Computed values

| formula | space group | system | theory | remark | result | observed |
|---|---|---|---|---|---|---|
| Pd<sub>2</sub>Ge | No. 129 | - | r2SCAN meta-GGA | - | V/N 15 A^3/atom | - |
| TaCu<sub>2</sub>In | No. 225 | - | r2SCAN meta-GGA | - | DOS within ~0.2 eV of E<sub>F</sub> 0.435 states/eV per atom; average v<sub>F</sub> 4.064 10⁵ m/s | - |
| LiTaF<sub>6</sub> | No. 12 | - | TASK | doubtful | direction-averaged hole mass m<sub>h</sub> (harmonic mean) 4.165 mₑ | - |
| BaMgS<sub>2</sub>O<sub>8</sub> | No. 164 | - | r2SCAN meta-GGA | - | calculated minimum vertical band gap 6.478 eV | - |
| zinc-blende MgSe | F-43m | -1.2% biaxial strain in the (001) plane | HSE06 hybrid DFT | - | calculated electronic band gap 3.7 eV | unstrained MgSe (zinc blende, F-43m): band gap 4.05 eV (300 K) |
| As1 Br3 Sr3 | #221 | - | r2SCAN+D3(BJ) | - | low-frequency dielectric constant 9 | - |
| Pb<sub>2</sub>Fe<sub>2</sub>OS<sub>2</sub>F<sub>2</sub> | No. 139 | pressurized to 6 GPa | HISS | doubtful | calculated electronic band gap 2.1 eV | - |
| LaCu<sub>4</sub>In | No. 216 | (001) in-plane biaxial strain of -1% | DFT-LDA | - | calculated electronic band gap 0.0 eV | - |
| CuMg2AlS4 | I-42m | - | DFT (PBEsol) | - | Debye temperature from elastic constants 361.2 K | - |
| delafossite AgAlO<sub>2</sub> | No. 166 | (10-10) in-plane biaxial strain of +0.75% | GW (G₀W₀@HSE06) | - | calculated minimum vertical band gap 4.098 eV | - |
| SnPbSi<sub>2</sub>O<sub>8</sub> | No. 10 | - | r2SCAN meta-GGA | - | min. optical phonon freq. at Γ (imag. as negative) 114.6 1/cm | - |
| Sr<sub>2</sub>SeS<sub>5</sub> | No. 1 | - | r2SCAN meta-GGA | doubtful | low-frequency dielectric constant 9 | - |
| Sc<sub>2</sub>MoAl<sub>2</sub>Ga | No. 12 | +1.8% [010]/[100] shear strain | HSE06 hybrid DFT | - | min. optical phonon freq. at Γ (imag. as negative) 129.6 1/cm | - |
| NbHfCN | No. 160 | - | HSE06 hybrid DFT | without LO-TO splitting | ω<sub>max</sub>(Γ) 659 1/cm | - |
| HfCu<sub>3</sub>Se<sub>4</sub> | No. 215 | - | PET-MAD-S 1.6 (machine-learned potential) | - | Hill-averaged shear modulus G<sub>H</sub> 16.67 GPa; E<sub>VRH</sub> 42.02 GPa; elastic constant C<sub>11</sub> 61.03 GPa; elastic constant C<sub>12</sub> 13.32 GPa; elastic constant C<sub>44</sub> 13.07 GPa; maximum zone-centre vibrational frequency of the computational cell 257.3 1/cm | - |
| CdSiTeO<sub>6</sub> | No. 149 | - | AM05 | - | calculated electronic band gap 2.6 eV | - |
| MnAl<sub>2</sub> | No. 191 | - | PET-OMat-S (machine-learned potential) | not the ground state | V/N 14 A^3/atom | - |
| Heusler TiPd2Sn | Fm-3m | - | SevenNet-l3i5 (machine-learned potential) | - | E<sub>form</sub> -0.6 eV/atom | - |
| Mg<sub>4</sub>RhAu | No. 123 | - | DFT (PBEsol) | - | DOS within ~0.2 eV of E<sub>F</sub> 0.278 states/eV per atom; Hill-averaged shear modulus G<sub>H</sub> 38.84 GPa; E<sub>VRH</sub> 98.21 GPa; elastic constant C<sub>11</sub> 117.6 GPa; elastic constant C<sub>12</sub> 68.99 GPa; elastic constant C<sub>13</sub> 56.21 GPa | - |
| LiAgGa2Te4 | I-4 | +3.6% uniaxial strain along [110] | r2SCAN meta-GGA | - | min. optical phonon freq. at Γ (imag. as negative) 37.46 1/cm | - |
| 2H-WSe2 | P63/mmc | +5.4% shear strain between [11-20] and [0001] | DFT-LDA | - | calculated electronic band gap 0.8 eV | unstrained WSe2 (2H, P63/mmc): band gap 1.2 eV |
| HgPb<sub>2</sub>Cl<sub>4</sub> | No. 12 | - | vdW-DF3-opt2 | - | V/N 35 A^3/atom | - |
| AlAsO<sub>4</sub> | No. 65 | - | HSE06 hybrid DFT | doubtful: it includes the strain energy of another functional's geometry | E<sub>form</sub> -2.1 eV/atom | AlAsO4 (P3121): formation enthalpy -1431.1 kJ/mol (298.15 K) |
| InGa<sub>3</sub>P<sub>2</sub>As<sub>2</sub> | No. 115 | - | DFT (PBEsol) | - | Hill-averaged shear modulus G<sub>H</sub> 41.06 GPa; E<sub>VRH</sub> 103.5 GPa; elastic constant C<sub>11</sub> 135.1 GPa; elastic constant C<sub>12</sub> 27.41 GPa; elastic constant C<sub>13</sub> 53.00 GPa | - |
| Pd<sub>5</sub>ZnAs | No. 123 | - | PET-OMat-S (machine-learned potential) | - | Hill-averaged shear modulus G<sub>H</sub> 51.73 GPa; E<sub>VRH</sub> 138.7 GPa; elastic constant C<sub>11</sub> 196.0 GPa; elastic constant C<sub>12</sub> 114.5 GPa; elastic constant C<sub>13</sub> 122.8 GPa; elastic constant C<sub>33</sub> 192.0 GPa | - |
| SeO2 | P42/mbc | -3% biaxial strain in the (001) plane, other dimensions held | rVV10 | without LO-TO splitting | ω<sub>max</sub>(Γ) 868 1/cm | - |
| NbIrIn | No. 189 | - | PET-OMat-S (machine-learned potential) | - | E<sub>form</sub> -0.2 eV/atom | - |
| ScInN2 | Pmma | - | DFT (PBEsol) | doubtful | low-frequency dielectric constant 26 | - |
| NbNi3 | Pmmn | +1% uniaxial strain along [010] | v2-sregTM | - | DOS within ~0.2 eV of E<sub>F</sub> 0.665 states/eV per atom | - |
| Ti<sub>3</sub>SnO<sub>8</sub> | No. 21 | - | rigid-ion Morse (force field) | - | V/N 12 A^3/atom | - |
| Sc5AuS8 | F-43m | on the lattice of Sc5AgS8 | B1WC | - | calculated minimum vertical band gap 1.916 eV | - |
| Ga<sub>2</sub>AlB<sub>2</sub>Sb<sub>5</sub> | No. 160 | - | DFT (PBEsol) | - | bulk modulus B 64 GPa | - |